Calculated properties

Task: estimate the DFT (PBEsol) result for GaScN2 (R3m).
Answer: atomic volume 12.8 Å^3/atom

Q: What does r2SCAN meta-GGA give for ZrCu (P4/nmm)?
A: The atomic volume is 17.3 Å^3/atom.

Q: What does rev-vdW-DF2 give for antifluorite disodium telluride ([110] axis strained uniaxially by -1.6%)?
A: The atomic volume is 31.7 Å^3/atom.
Experimentally, unstrained Na2Te (Fm-3m) has a volume of 32.42 Å³/atom (diffraction).

Task: estimate the r2SCAN+D3(BJ)-ATM+SOC result for rhombohedral Au5Pd (No. 155).
Answer: atomic volume 16.8 Å^3/atom

Task: estimate the r2SCAN meta-GGA result for A15 Nb3Sb.
Answer: atomic volume 18.4 Å^3/atom
As measured, it has a volume of 18.19 Å³/atom (diffraction).

Q: What does DFT (PBEsol) give for rocksalt lead monotelluride?
A: The atomic volume is 33.4 Å^3/atom.
Experimentally, PbTe (Fm-3m) has a volume of 33.61 Å³/atom (298 K, diffraction).

Q: What does PET-OMat-S (machine-learned potential) give for A15 trivanadium silicide (12 GPa)?
A: The atomic volume is 12.2 Å^3/atom.
Experimentally, V3Si (Pm-3n) at ambient pressure has a volume of 13.30 Å³/atom (diffraction).

Task: estimate the DFT (PBEsol) result for 2H-zinc monosulfide.
Answer: atomic volume 19.2 Å^3/atom
As measured, ZnS (P63mc) has a volume of 19.81 Å³/atom (diffraction).

Task: estimate the PET-MAD-S 1.6 (machine-learned potential) result for tetragonal AlBN2 (No. 115).
Answer: atomic volume 8.0 Å^3/atom

Q: What does r2SCAN meta-GGA give for rhombohedral In2PSb (No. 166)?
A: The atomic volume is 24.4 Å^3/atom.

Task: estimate the vdW-DF-cx result for Li2RhIn (F-43m).
Answer: atomic volume 15.6 Å^3/atom

Q: What does r2SCAN meta-GGA give for trigonal InB2N2P (No. 156)?
A: The atomic volume is 11.1 Å^3/atom.

Q: What does DFT (PBE) give for rocksalt lithium bromide?
A: The atomic volume is 20.9 Å^3/atom.
As measured, it has a volume of 20.81 Å³/atom (diffraction).

Q: What does PBE+D3 give for rhombohedral cadmium dichloride (No. 166) (1.5 GPa)?
A: The atomic volume is 23.8 Å^3/atom.
Experiment gives CdCl2 (R-3m) at ambient pressure a volume of 24.94 Å³/atom (diffraction).

Task: estimate the DFT (PBEsol) result for wurtzite SiGe (P63mc).
Answer: atomic volume 21.2 Å^3/atom

Q: What does DFT (PBEsol) give for tetragonal NbAl2Ir (No. 123)?
A: The atomic volume is 15.0 Å^3/atom.